Crystal	Space group	System	Theory	Remark	Result	experimental value
TiTaO4	P-421m	-0.75% biaxial strain in the (001) plane	r2SCAN meta-GGA	-	maximum local spin moment 0.801 μB; strain energy per atom 1.610 meV per atom; mean biaxial stress (tension positive) -2.803 GPa	-
elemental bismuth-IV	-	-	PET-OMAD-S (machine-learned potential)	-	average volume per atom 31 Å³/atom	Bi (R-3m): volume 34.99 Å³/atom (4 K, diffraction)
ordered Sn0.5Ge0.5S	R-3m	-	GGA-PBE	-	formation energy per atom -0.3 eV per atom	-
ordered In0.75Ga0.25Se0.75S0.25	P3m1	biaxially strained by +1.6% in the (0001) plane, cell otherwise fixed	PET-OMAD-S+D3(BJ) (machine-learned potential)	-	strain energy per atom 3.961 meV per atom; mean biaxial stress (tension positive) 1.524 GPa	-
Pd3Cd3Sb2	Pm	-	GGA-PBEsol	-	formation energy per atom -0.3 eV per atom	-
Sc4GaN5	R-3m	-	GGA-PBEsol	-	compression modulus 215 GPa	-
Al6P5As	P3m1	-	GGA-PBEsol	-	formation energy per atom -0.5 eV per atom	-
Li6F5Br	P2/m	under 4 GPa pressure	PET-OMAD-S (machine-learned potential)	-	average volume per atom 10 Å³/atom	-
ordered In1.5Al0.5NSb	Cmm2	under 3 GPa pressure	rev-vdW-DF2	-	computed E_gap 0.0 eV	-
SrCaPI	Pmm2	at 1.5 GPa	GGA-PBEsol	-	first-shell I bond distance (max.) 3.261 Å; volumetric strain -5.566 %	-
MgAl7	R-3m	lattice fixed to that of GaAl7	r2SCAN meta-GGA	-	DOS(E_F) 0.340 states/eV per atom	-
wurtzite gallium monoarsenide	P63mc	-2.25% [11-20] uniaxial strain	r2SCAN meta-GGA	without LO-TO splitting	maximum zone-center phonon frequency (no LO-TO splitting) 277 1/cm	GaAs (P63mc): highest zone-centre phonon 267 cm⁻¹ (nanostructure, Raman scattering at room temperature)